TiGe₂O₆ (space group C2/c)
functional: r2SCAN+rVV10
magnetization M: 0.00 μB/atom

Ga₆Co₅Mn (space group Immm)
functional: r2SCAN
bulk elastic modulus: 165 GPa

Pd₅B (space group C2/m)
functional: r2SCAN
enthalpy of formation: -0.22 eV atom⁻¹

rock-salt NaCl (space group Fm-3m)
functional: HSE06
computed E_gap: 6.65 eV
measured: band gap 8.75 eV (at an uncertain temperature)

CoRu7 (space group P-6m2)
functional: r2SCAN
particle elongation (Gibbs–Wulff construction): 1
flatness of the equilibrium crystal shape: 1.07
weighted surface energy of the Wulff shape: 3.05 J m⁻²
formation energy of a 5-nanometer particle: 0.389 eV atom⁻¹
Wulff crystal sphericity: 0.96
proportion of the equilibrium crystal habit covered by {0001} faces: 12.7 %

CaSc2O4 (space group Pnma)
functional: r2SCAN+rVV10
magnetization M: 0.00 μB/atom

olivine-type Cd2GeO4 (space group Pnma)
functional: r2SCAN
mass density: 6.22 g cm⁻³
E_hull (compound itself excluded from the hull): -34 meV per atom
E_coh: 4.02 eV atom⁻¹
measured: density 6.4 g/cm³ (olivine, direct density measurement)

B2 ScIr (space group Pm-3m), (110) surface
functional: r2SCAN
remark: on (110), next to Ir and Sc
E_FS(H₂O dissociation, adjacent fragments, r²SCAN): -2.94 eV

SrLu2O4 (space group Pnma)
functional: r2SCAN
enthalpy of formation: -3.63 eV atom⁻¹

CdAg₂GeTe₃Se (space group P1)
functional: r2SCAN
mass density: 5.82 g cm⁻³
E_hull (compound itself excluded from the hull): 9 meV per atom
E_coh: 2.75 eV atom⁻¹

DyCsS₂ (space group P6₃/mmc)
functional: optB86b-vdW
enthalpy of formation: -1.99 eV atom⁻¹

Co₃MnGe₂ (space group P-3m1)
functional: r2SCAN, from the Fermi surface
directionally averaged Drude plasma energy: 4.50 eV

Ag₂₄NO₃₂P₇ (space group I23)
functional: r2SCANh
computed electronic band gap E_g with SOC included: 1.41 eV
mass density: 6.43 g cm⁻³
E_hull (compound itself excluded from the hull): 28 meV per atom

LiCuSe2 (space group P21/c)
functional: HSE06
computed E_g (direct): 1.52 eV
computed electronic band gap E_g with SOC included: 1.14 eV

AlLa₃C₃ (space group P2₁/c)
functional: r2SCAN
enthalpy of formation: -0.17 eV atom⁻¹

Ni₅MgAs₂ (space group Immm)
functional: r2SCAN
mass density: 7.37 g cm⁻³
E_hull (compound itself excluded from the hull): 41 meV per atom
E_coh: 4.09 eV atom⁻¹
electronic DOS g(E_F): 0.59 per eV per atom

zinc-blende ZnSe (space group F-43m)
functional: HSE06
computed E_g (direct): 2.47 eV
measured: band gap 2.82 eV (zincblende, direct)

TaAlBr₈ (space group Cmcm)
functional: DD-r2SCANH with spin-orbit coupling
DD-r2SCANH minimum direct gap minus fundamental gap: 0.05 eV

Ti₄C₃N (space group Pm-3m)
functional: r2SCAN
particle elongation (Gibbs–Wulff construction): 1
flatness of the equilibrium crystal shape: 1
weighted surface energy of the Wulff shape: 1.669 J m⁻²
formation energy of a 5-nanometer particle: -1.102 eV atom⁻¹

AuRb₄I₃ (space group Cmmm)
functional: r2SCAN+rVV10
enthalpy of formation: -1.31 eV atom⁻¹

Ca₂LiSi₃ (space group Pnnm)
functional: r2SCAN
shear modulus of elasticity: 39 GPa
Young's modulus (Y): 94 GPa

zinc-blende cadmium sulfide
functional: G0W0@r2SCAN (with r2SCAN's spin-orbit coupling added)
computed lowest direct G₀W₀ quasiparticle gap including SOC: 2.34 eV
computed energy difference between the lowest direct and fundamental quasiparticle gaps (G₀W₀ including spin–orbit coupling): 0.00 eV

WSn₇Ag₃₂Se₃₂ (space group Cm)
functional: r2SCAN+rVV10
bulk elastic modulus: 41 GPa

Be₂Si₂SbP₃ (space group C2)
functional: r2SCAN
V/N: 18.4 Å³/atom